Simulation summary

- IrRu (R-3m): MACE-MPA-0 (machine-learned potential) volume per atom 14 A^3/atom
- Si6MoWCo4 (I4/mmm): r2SCAN meta-GGA volume per atom 12 A^3/atom
- rhombohedral AlBP2 (R3m, #160), uniaxially strained by -1% along [0001]: DFT (PBEsol) volume per atom 16 A^3/atom
- tetragonal O3RuSr (I4/mcm, #140): MACE-MPA-0 (machine-learned potential) volume per atom 13 A^3/atom [measured: O3RuSr (Pnma): volume 12.08 Å³/atom (diffraction)]
- tetragonal TiAgZnSn intermetallic (P4mm, #99): LAK volume per atom 19 A^3/atom
- tetragonal iridium oxide IrO2 (P4_2/mnm, #136), uniaxially strained by -2% along [100]: revTPSS volume per atom 11 A^3/atom [measured: unstrained IrO2 (P42/mnm): volume 10.68 Å³/atom (diffraction)]
- B8 BaO, ε_biax = +2% in the (10-10) plane: DFT (PBEsol) volume per atom 20 A^3/atom
- CsBa2TlI6 (R3): DFT (PBEsol) volume per atom 52 A^3/atom
- rhombohedral sodium rhodium fluoride NaRhF6 (R-3, #148), ε_biax = -1.6% in the (0001) plane: r2SCAN meta-GGA volume per atom 14 A^3/atom
- Si3Ge2Sn (I-4m2), -1.2% uniaxial strain along [001]: r2SCAN meta-GGA volume per atom 23 A^3/atom
- orthorhombic As4GeK4Si (I222, #23): SevenNet-0 (machine-learned potential) volume per atom 31 A^3/atom
- Ti2PdPtGe2 (P-4m2): DFT (PBEsol) volume per atom 17 A^3/atom
- orthorhombic Ga2NSb (Pmc2_1, #26), uniaxially strained by -2.4% along [100]: PET-OMat-S (machine-learned potential) volume per atom 19 A^3/atom
- trigonal potassium lutetium bismuth oxide K3LuBi2O8 (P-3m1, #164): r2SCAN+D3(BJ)-ATM volume per atom 18 A^3/atom
- ZnMoN2 (P63mc), +1% biaxial strain in the (10-10) plane: DFT (PBEsol) volume per atom 11 A^3/atom
- B2 AlRu: r2SCAN meta-GGA volume per atom 13 A^3/atom [measured: volume 13.39 Å³/atom (diffraction)]
- VRu2 (Immm): WC volume per atom 13 A^3/atom
- rhombohedral Mg3S3Se2Zn2 (R3m, #160), P = 1 GPa: r2SCAN meta-GGA volume per atom 22 A^3/atom
- MgHgZn2Se4 (P-4m2): r2SCAN+SOC volume per atom 25 A^3/atom
- trigonal zirconium niobium molybdenum sulfide ZrNb2MoS8 (P3m1, #156): rVV10 volume per atom 20 A^3/atom
- cubic barium lutetium tantalum oxide Ba2LuTaO6 (Fm-3m, #225): rSCAN volume per atom 15 A^3/atom
- cubic tantalum niobium cobalt germanide Ta3NbCo4Ge4 (P-43m, #215): DFT (PBEsol) volume per atom 15 A^3/atom
- tetragonal copper aluminum gallium telluride Cu2AlGaTe4 (I-4, #82): PBEsol+U volume per atom 27 A^3/atom
- VTi3 (Fm-3m): vdW-DF2 (remark: doubtful) volume per atom 17 A^3/atom
- monoclinic CGeSi8Sn2 (Cm, #8): DFT (PBEsol) volume per atom 20 A^3/atom
- tetragonal scandium gallium aluminum nitride ScGa6AlN8 (P-42m, #111): r2SCAN meta-GGA volume per atom 12 A^3/atom
- monoclinic Re2S3Se (Pm, #6): DFT-LDA volume per atom 18 A^3/atom
- cubic silver phosphide Ag7P (Fm-3m, #225): GFN1-xTB (tight binding) volume per atom 18 A^3/atom
- monoclinic H2SiTe (Cm, #8): optB88-vdW volume per atom 24 A^3/atom
- monoclinic AsBi2Lu4P (P2/m, #10): HSE06 hybrid DFT volume per atom 26 A^3/atom
- monoclinic indium bismuth oxide InBiO4 (P2/c, #13), ε_biax = +3% in the (001) plane: r2SCAN meta-GGA volume per atom 13 A^3/atom
- tetragonal calcium scandium arsenide CaScAs (P4/nmm, #129): LAK volume per atom 24 A^3/atom